Simulation summary

Compound	Space group	Case	Theory	Remark	Mean atomic volume [Å³ per atom]	measured
BCo$_{2}$Pd	No. 63	-	PET-OMat-S (machine-learned potential)	-	10.5	-
As$_{2}$AuSi$_{4}$	No. 12	-	PET-OMat-S (machine-learned potential)	-	19.7	-
Nb$_{5}$Ru	No. 123	+2% biaxial strain in the (001) plane	DFT (PBEsol)	-	17.1	-
ordered In$_{0.5}$Ga$_{0.5}$N	No. 65	-	DFT (PBEsol)	-	11.5	-
OF2	Pnma	-	rev-vdW-DF2	doubtful: the pseudopotential, basis or grid may have caused an error	13.9	-
Cr3Si-type triniobium aluminide	-	-1.5% uniaxial strain along [001]	DFT (PBEsol)	-	16.9	-
carbon dioxide	No. 60	-	r2SCAN+rVV10	doubtful	13.8	CO2 (Pa-3): volume 14.82 Å³/atom (150 K, diffraction)
ordered Cd$_{0.25}$Hg$_{0.25}$Zn$_{0.5}$Se	No. 6	-	WC	-	25.2	-
ordered Zn$_{0.5}$Cd$_{0.5}$Te	No. 115	-1.5% uniaxial strain along [110]	PET-OMat-S (machine-learned potential)	-	32.7	-
CuGa$_{4}$PdTi$_{2}$	No. 38	-	DFT (r2SCAN)	-	15.2	-
Ag$_{3}$Ta	No. 187	-	hybrid DFT (HSE06)	-	17.7	-
Pb3ZnSeTe3	P3m1	-	DFT (r2SCAN)	-	39.3	-
C$_{6}$Si$_{2}$TiW$_{3}$	No. 156	-	DFT (r2SCAN)	-	12.1	-
As$_{3}$Pd$_{4}$Sr$_{2}$	No. 119	-1% biaxial strain in the (001) plane	DFT (PBEsol)	-	20.1	-
GaNi$_{4}$SnTi$_{2}$	No. 123	-	AM05	-	13.2	-
CdCu$_{2}$Se$_{2}$SiTe$_{2}$	No. 42	-	DFT (PBEsol)	-	24.6	-
CoNi	Pmma	at 20 GPa	PET-OMat-S (machine-learned potential)	-	9.8	-
As$_{4}$CaGa$_{2}$Sr$_{2}$	No. 12	-3.6% biaxial strain in the (001) plane	DFT (r2SCAN)	-	24.0	-
ordered Sc$_{4}$CNSe$_{1.5}$S$_{0.5}$	No. 12	-	PET-OMAD-S (machine-learned potential)	-	15.1	-
C-type lutetium pyrosilicate	-	at 3 GPa	r2SCAN+D3(BJ)-ATM	-	12.2	Lu2Si2O7 (C2/m) at ambient pressure: volume 12.51 Å³/atom (293 K, diffraction)
TaRuCuPt	Pmmm	-	DFT (r2SCAN)	-	14.4	-
Ba$_{2}$InSn	No. 8	-4.5% uniaxial strain along [100]	PET-MAD-S 1.6 (machine-learned potential)	-	45.0	-
CdCoFe$_{14}$	No. 65	+2.4% biaxial strain in the (001) plane	DFT (r2SCAN)	-	12.5	-
Cu$_{2}$FeNi	No. 119	-	MACE-MPA-0 (machine-learned potential)	-	11.7	-
C$_{2}$CoIrNi$_{4}$Zn$_{2}$	No. 139	-	hybrid DFT (HSE06)	-	10.8	-
Co$_{4}$MnPd	No. 10	-	DFT (PBEsol)	-	11.6	-
W2Pt2AlCu	P21/m	-	DFT (PBEsol)	-	14.5	-
ordered LiCNSe$_{0.5}$S$_{0.5}$	No. 1	P1 order with 67% unlike pairs	DFT (PBEsol)	-	21.7	-
ordered AgGe$_{0.5}$Si$_{0.5}$Te$_{2}$	No. 39	-	DFT (PBEsol)	-	31.0	-
Fe$_{3}$Mn$_{8}$Nb	No. 156	-	DFT (PBEsol)	doubtful	11.2	-
C26H12F2N2O4	P21/c	at 0.5 GPa	r2SCAN+D3(BJ)	-	9.7	C26H12F2N2O4 (P21/c) at ambient pressure: volume 10.64 Å³/atom (295 K, diffraction)
CsGe$_{2}$LaO$_{6}$	No. 123	-	DFT (PBEsol)	-	11.9	-